Computed values

At the DFT-LDA level, ordered AlP0.6As0.4 in Imm2, #44 (at a pressure of 4 GPa) shows a theoretical E_g of 1.3 eV.

At the HSE06 hybrid DFT level, ordered Ga0.2Sc0.4In0.4N in C2/m, #12 shows a theoretical minimum direct band gap of 2.677 eV.

According to GAM, barium peroxide in Cmcm, #63 (ε = -3.6% along [010], all other strain components zero) (remark: doubtful: it relaxed to a cell whose proportions differ from the given one's by over 8%) has a theoretical minimum direct band gap of 2.456 eV.

According to rVV10, PrHI2 in P63/mmc has a maximum site-projected spin moment of 1.912 μB.

At the rVV10 level, ordered W0.5Mo0.5Te1.25S0.25Se0.5 in Pm, #6 (remark: doubtful: it relaxed to a cell whose proportions differ from the given one's by over 8%) shows a hole effective mass m_h* harmonically averaged over directions of 1.350 m0, a shear modulus (VRH average) of 27.66 GPa, a VRH Young's modulus of 68.48 GPa, a largest normal-mode wavenumber at the simulation cell's Brillouin-zone center of 343.9 1/cm, an alloy formation enthalpy from the R3m parent compounds WMoS3Se and WMoTe3Se of 4.136 meV atom⁻¹ and an isotropic Poisson ratio (VRH) of 0.238.

According to DFT-LDA, NbZr3C4 in Pmmm, #47 (remark: doubtful: it includes the strain energy of another functional's geometry) has an E_f of -0.9 eV atom⁻¹.

At the TASK level, Ti2AlC in R3m, #160 shows a theoretical E_g of 0.0 eV. Experiment gives Ti2AlC (MAX phase, P63/mmc) a band gap of 0 eV (a metal, no gap).

At the r2SCAN+rVV10 level, zirconium disilicide in P6_222, #180 shows an average volume per atom of 17 A^3/atom. Experiment gives ZrSi2 (Cmcm) a volume of 16.79 Å³/atom (diffraction).

According to PET-OMat-S (machine-learned potential), VP4 in C2/c has a lowest zone-centre optic mode frequency (negative when imaginary) of 133.3 1/cm.

According to GFN1-xTB (tight binding), GaAl2As3 in Cmc2_1, #36 (remark: without LO-TO splitting) has a highest-frequency Γ mode without LO–TO splitting of 349 1/cm.

At the BEEF-vdW level, ordered Mg0.4Cd0.2Zn0.4O in R-3m, #166 shows a theoretical E_g of 1.5 eV.

At the r2SCAN meta-GGA level, Ba2ScSbO6 in Fm-3m, #225 (+2.25% biaxial strain in (001), no Poisson relaxation) shows a static dielectric constant of 26. In experiments on unstrained Ba2ScSbO6 (tetragonal), the static permittivity is 24.3 (at 1 MHz).

At the r2SCAN+SOC level, L12 VPd3 (under uniaxial strain of +2.25% in the [111] direction) (remark: not the ground state) shows a N(E) within ~0.2 eV of E_F of 1.059 states/eV per atom, a maximum site-projected spin moment of 1.624 μB and a largest single-atom μ_orb (magnitude) of 0.024 μB.

At the EAM (force field) level, Mg2Pd2Al in C2/m (remark: doubtful: it relaxed to a cell whose proportions differ from the given one's by over 8%) shows an average volume per atom of 19 A^3/atom.

At the HSE12 level, A15 Nb3Rh shows a N(E) within ~0.4 eV of E_F of 0.394 states/eV per atom.

At the HSE06 hybrid DFT level, TiSn in P6_3/mmc, #194 shows an E_f of -0.2 eV atom⁻¹.